Computed values

At the r2SCAN level, alunite (KAl3(SO4)2(OH)6) shows an electric field gradient V_zz at K of -1.18 ×10²¹ V/m², a η_Q(K) of 0.00, an absolute value of eQV_zz/h at the potassium nucleus of 1.72 MHz, a highest nuclear quadrupole resonance frequency of potassium of 0.861 MHz, an electric field gradient V_zz at Al of 2.66 ×10²¹ V/m² and a η_Q(Al) of 0.11.
According to r2SCAN, orthorhombic SrH2 has an electric field gradient V_zz at Sr of 2.81 ×10²¹ V/m², a η_Q(Sr) of 0.93, an absolute value of eQV_zz/h at the strontium nucleus of 20.8 MHz and a highest nuclear quadrupole resonance frequency of strontium of 3.21 MHz.
At the r2SCAN level, Ba2LaNbO6 (C2/m) shows an electric field gradient V_zz at Ba of -6.41 ×10²¹ V/m², a η_Q(Ba) of 0.72, an absolute value of eQV_zz/h at the barium nucleus of 36.6 MHz, a highest nuclear quadrupole resonance frequency of barium of 19.8 MHz, an electric field gradient V_zz at La of -5.37 ×10²¹ V/m² and a η_Q(La) of 0.65.
Experiment gives SiO2 (P41212) a field gradient asymmetry of 0.125 (for O) and a quadrupole coupling of 5.3 MHz (for O, for ¹⁷O). According to r2SCAN, high quartz (SiO2) has an electric field gradient V_zz at Si of 0.77 ×10²¹ V/m², a η_Q(Si) of 0.63, an electric field gradient V_zz at O of 9.53 ×10²¹ V/m², a η_Q(O) of 0.06, an absolute value of eQV_zz/h at the oxygen nucleus of 5.90 MHz and a highest nuclear quadrupole resonance frequency of oxygen of 1.77 MHz.
According to r2SCAN, CaMg4Cu2 (Cmmm) has an electric field gradient V_zz at Ca of 1.20 ×10²¹ V/m², a η_Q(Ca) of 0.14, an absolute value of eQV_zz/h at the calcium nucleus of 1.19 MHz, a highest nuclear quadrupole resonance frequency of calcium of 0.254 MHz, an electric field gradient V_zz at Cu of -1.90 ×10²¹ V/m² and a η_Q(Cu) of 0.03.
According to r2SCAN, Y2Al3Si4 (Cmce) has an electric field gradient V_zz at Y of 0.76 ×10²¹ V/m² and a η_Q(Y) of 0.15.
According to r2SCAN, Cs3TiF7 (P4/mbm) has an electric field gradient V_zz at Ti of 0.60 ×10²¹ V/m², a η_Q(Ti) of 0.23, an absolute value of eQV_zz/h at the titanium nucleus of 3.59 MHz and a highest nuclear quadrupole resonance frequency of titanium of 0.765 MHz.
According to r2SCAN, Ta2Co3Ir3 (Pmmm) has an electric field gradient V_zz at Ta of 5.01 ×10²¹ V/m², a η_Q(Ta) of 0.94, an absolute value of eQV_zz/h at the tantalum nucleus of 384 MHz and a highest nuclear quadrupole resonance frequency of tantalum of 74.5 MHz.
At the r2SCAN+rVV10 level, SrBiS2F (P4/nmm) shows an electric field gradient V_zz at Sr of 3.41 ×10²¹ V/m², a η_Q(Sr) of 0.00, an absolute value of eQV_zz/h at the strontium nucleus of 25.2 MHz, a highest nuclear quadrupole resonance frequency of strontium of 4.20 MHz, an electric field gradient V_zz at Bi of -62.2 ×10²¹ V/m² and a η_Q(Bi) of 0.00.
According to r2SCAN+U, Na3Ni(CO3)(PO4) (P2_1/m) has an electric field gradient V_zz at P of -0.21 ×10²¹ V/m² and a η_Q(P) of 0.93.
At the r2SCAN level, PtAu2Sn6 (P-31m) shows an electric field gradient V_zz at Sn of -11.9 ×10²¹ V/m² and a η_Q(Sn) of 0.44.
At the r2SCAN+U+rVV10 level, TlCu2MoCl8 (P-1) shows an electric field gradient V_zz at Tl of -10.4 ×10²¹ V/m², a η_Q(Tl) of 0.29, an electric field gradient V_zz at Cu of -7.78 ×10²¹ V/m², a η_Q(Cu) of 0.27, an absolute value of eQV_zz/h at the copper nucleus of 41.4 MHz and a highest nuclear quadrupole resonance frequency of copper of 20.9 MHz.
At the r2SCAN+rVV10 level, Fr2SnBi2 (Ibam) shows an electric field gradient V_zz at Fr of 15.5 ×10²¹ V/m², a η_Q(Fr) of 0.42, an electric field gradient V_zz at Sn of -0.89 ×10²¹ V/m², a η_Q(Sn) of 0.67, an electric field gradient V_zz at Bi of -82.5 ×10²¹ V/m² and a η_Q(Bi) of 0.48.
According to r2SCAN, Y2Ni4Al3 (Cmce) has an electric field gradient V_zz at Y of 3.69 ×10²¹ V/m² and a η_Q(Y) of 0.64.
When Mg2SiO4 (Pnma) is measured, the quadrupole coupling is 4.996 MHz (for Mg, for ²⁵Mg, the larger of two sites' couplings, by nuclear magnetic resonance, on a single crystal). According to r2SCAN, Mg2SiO4 (Fddd) has an electric field gradient V_zz at Mg of -3.07 ×10²¹ V/m², a η_Q(Mg) of 0.06, an absolute value of eQV_zz/h at the magnesium nucleus of 14.8 MHz, a highest nuclear quadrupole resonance frequency of magnesium of 4.43 MHz, an electric field gradient V_zz at Si of 2.00 ×10²¹ V/m² and a η_Q(Si) of 0.99.
According to r2SCAN, La2Ir4AuSn3 (P-4m2) has an electric field gradient V_zz at La of 5.00 ×10²¹ V/m², a η_Q(La) of 0.36, an absolute value of eQV_zz/h at the lanthanum nucleus of 24.9 MHz and a highest nuclear quadrupole resonance frequency of lanthanum of 5.26 MHz.
According to r2SCAN+rVV10, C6H16Br4N2Pb (P2_1/c) has an electric field gradient V_zz at N of 1.86 ×10²¹ V/m², a η_Q(N) of 0.29, an absolute value of eQV_zz/h at the nitrogen nucleus of 0.921 MHz, a highest nuclear quadrupole resonance frequency of nitrogen of 0.756 MHz, an electric field gradient V_zz at Pb of -7.02 ×10²¹ V/m² and a η_Q(Pb) of 0.60.
According to r2SCAN+U+rVV10, RbCuBr2F (P2_1/m) has an electric field gradient V_zz at Rb of 3.43 ×10²¹ V/m², a η_Q(Rb) of 0.08, an absolute value of eQV_zz/h at the rubidium nucleus of 11.1 MHz, a highest nuclear quadrupole resonance frequency of rubidium of 5.54 MHz, an electric field gradient V_zz at Cu of 12.7 ×10²¹ V/m² and a η_Q(Cu) of 0.52.
At the r2SCAN level, Zr3Ni2PdZn3 (P-62m) shows an electric field gradient V_zz at Zn of 1.66 ×10²¹ V/m², a η_Q(Zn) of 0.90, an absolute value of eQV_zz/h at the zinc nucleus of 4.89 MHz and a highest nuclear quadrupole resonance frequency of zinc of 1.31 MHz.
At the r2SCAN level, Tl2Cr2SnS6 (P-31m) shows an electric field gradient V_zz at Sn of 2.50 ×10²¹ V/m², a η_Q(Sn) of 0.24, an electric field gradient V_zz at S of 4.49 ×10²¹ V/m², a η_Q(S) of 0.48, an absolute value of eQV_zz/h at the sulfur nucleus of 7.53 MHz and a highest nuclear quadrupole resonance frequency of sulfur of 3.91 MHz.
At the r2SCAN level, SrNi2In (R3m) shows an electric field gradient V_zz at Sr of -3.85 ×10²¹ V/m², a η_Q(Sr) of 0.00, an absolute value of eQV_zz/h at the strontium nucleus of 28.4 MHz, a highest nuclear quadrupole resonance frequency of strontium of 4.74 MHz, an electric field gradient V_zz at In of -6.72 ×10²¹ V/m² and a η_Q(In) of 0.00.
At the r2SCAN+U level, Ra2FeTaO6 (Fm-3m) shows an electric field gradient V_zz at Ra of 0.00 ×10²¹ V/m², an electric field gradient V_zz at Fe of 0.008 ×10²¹ V/m², a η_Q(Fe) of 0.00, an electric field gradient V_zz at Ta of -0.075 ×10²¹ V/m², a η_Q(Ta) of 0.00 and an absolute value of eQV_zz/h at the tantalum nucleus of 5.74 MHz.
According to r2SCAN+rVV10, Ca3La3YS8 (R-3m) has an electric field gradient V_zz at Ca of -0.47 ×10²¹ V/m², a η_Q(Ca) of 0.01, an absolute value of eQV_zz/h at the calcium nucleus of 0.467 MHz, a highest nuclear quadrupole resonance frequency of calcium of 0.100 MHz, an electric field gradient V_zz at La of -3.11 ×10²¹ V/m² and a η_Q(La) of 0.25.
At the r2SCAN level, Ba2Sr2Pt (P4/mmm) shows an electric field gradient V_zz at Ba of -8.90 ×10²¹ V/m², a η_Q(Ba) of 0.12, an absolute value of eQV_zz/h at the barium nucleus of 50.8 MHz and a highest nuclear quadrupole resonance frequency of barium of 25.5 MHz.